DFT results

Formula & Symmetry & System & Functional & Theoretical E$_{gap}$ [eV] & observed \\
\hline
rhombohedral aluminium carbide & - & - & WC & 1.3 & band gap 2.3 eV (single crystal, optical absorption) \\
TiZrSrBaO$_6$ & F-43m & ε_[001] = +4.5%, uniaxial & DFT (PBEsol) & 2.2 & - \\
Ir$_2$Ta & Cmmm & ε_[100] = -1.5%, uniaxial & DFT (r2SCAN) & 0.0 & - \\
Zr$_3$MgN & Pm-3m & - & hybrid DFT (HSE06) & 0.0 & - \\
Sn$_8$GeC$_7$ & P-4 & - & DFT (r2SCAN) & 0.0 & - \\
NbHfCS & P-6m2 & - & rev-vdW-DF2 & 0.0 & - \\
Ti$_4$GeN$_2$ & Cmcm & ε_[100] = +3%, uniaxial & DFT (PBEsol) & 0.0 & - \\
SnZnSe$_3$ & R-3 & - & M05-2X & 3.5 & - \\
NbLuSe$_4$ & C2/c & - & hybrid DFT (HSE06) & 0.3 & - \\
GeSSe & Ima2 & in the unit cell of SiSSe & optB88-vdW & 0.9 & - \\
ZnAg$_2$SiO$_4$ & Pc & biaxially strained by +0.8% in the (001) plane & hybrid DFT (HSE06) & 2.2 & - \\
CoCa$_2$PO$_6$ & Fm-3m & - & MS-B86bl & 0.0 & - \\
SrBaTe$_2$O$_8$ & P-3m1 & - & hybrid DFT (HSE06) & 4.8 & - \\
POCl3 & Pmn21 & - & evGW@r²SCAN & 9.6 & - \\
Pd$_6$AlHf & P4/mmm & - & HSE03 & 0.0 & - \\
CdZn5Se2Te4 & P3m1 & on the lattice of MgZn5Se2Te4 & SCAN & 0.6 & - \\
Cd$_2$OSe & I-42d & - & SCAN & 0.2 & - \\
K2BaMnV2O8 & P-3m1 & - & HSE12 & 4.5 & - \\
Au$_2$Se & Pn-3m & - & AM05 & 1.7 & - \\
PbSnCdTe3 & Imm2 & - & hybrid DFT (HSE06) & 0.0 & - \\
LaFeO$_3$ (lanthanum orthoferrite) & P4/mbm & - & PBEsol+DMFT & 1.6 & - \\
RbN$_3$ (rubidium azide) & R-3m & - & GW (G0W0@HSE06) & 7.1 & - \\
C$_8$H$_{12}$P$_4$ & P-1 & - & r²SCAN+D3(BJ) & 2.3 & - \\
ScAu$_2$AsSe$_4$ & I-4 & - & hybrid DFT (HSE06) & 1.2 & - \\
MgAu$_4$Ca$_5$ & P4/mmm & +2.4% strain along [001], no Poisson relaxation & hybrid DFT (HSE06) & 0.0 & - \\
MnS$_6$F$_2$ & C2/m & spins antiparallel between neighbouring (010) planes & rev-vdW-DF2 & 1.0 & - \\
In$_2$Sn$_2$Te$_5$ & P-3m1 & ordering with P-3m1 symmetry, 0% of pairs unlike & r²SCAN+rVV10 & 0.0 & - \\
IrRb$_3$H$_6$ & Fm-3m & 3 GPa & HSEsol & 4.7 & - \\
cubic aluminum nitride & F-43m & 3 GPa & evGW0@r²SCAN & 5.3 & AlN (zincblende, F-43m) at ambient pressure: band gap 5.34 eV \\
HfS$_2$ (hafnium disulphide) & Pca2$_1$ & - & DFT (PBEsol) & 1.0 & HfS2 (P-3m1): band gap 2.0 eV (indirect) \\
VHf$_3$Te$_8$ & R-3m & - & rev-vdW-DF2+SOC & 0.0 & - \\
Ni$_4$RuCo$_3$Si$_4$ & Cc & - & hybrid DFT (HSE06) & 0.0 & - \\